1. rhombohedral BaInPdZn in R3m: HSE06 volume 27.4 Å³/atom
2. triclinic AlNaSe3SnTe in P1, under 6 GPa: r2SCAN volume 25.3 Å³/atom
3. monoclinic Cs4H4S3Te in Cm: r2SCAN volume 29.9 Å³/atom
4. orthorhombic GaGe4Mn4Zn3 in Amm2: r2SCAN volume 14.9 Å³/atom
5. monoclinic GeRuZr2 in P21/m: r2SCAN volume 18.9 Å³/atom
6. Li2YAlO4 in I-42m: LDA volume 9.9 Å³/atom
7. orthorhombic TlPO4 (thallium(III) phosphate) in Cmcm: PBEsol volume 13.2 Å³/atom [observed: volume 12.73 Å³/atom (diffraction)]
8. rhombohedral ZrS2 (zirconium(IV) sulfide) in R-3m, under 1.5 GPa: rev-vdW-DF2 volume 22.1 Å³/atom